Simulation summary

[AM05+U] CuFeO2 in P63/mmc, parallel spins (remark: doubtful: it relaxed to a cell whose proportions differ from the given one's by over 8%): total magnetic moment per atom = 1.2 Bohr magnetons per atom; vs observed: CuFeO2 (delafossite, rhombohedral, R-3m): saturation moment per atom 1.25 μB (powder, in a saturating field, 8 K, pulsed-field magnetization)
[hybrid DFT (HSE06)] CuO6TaV in P-1, ordered, space group P-1, 33% unlike pairs (remark: not the ground state): total magnetic moment per atom = 0.1 Bohr magnetons per atom
[revTPSS] Fe2Mn3Pd in P3m1, at the lattice parameters of Mn3Fe2Ni (remark: doubtful: a control may not isolate what it is meant to, or may not be quite as described): total magnetic moment per atom = 2.4 Bohr magnetons per atom
[DFT (r2SCAN)] Fe2MnNi in P4/mmm, under biaxial strain of -0.8% in the (001) plane: total magnetic moment per atom = 2.5 Bohr magnetons per atom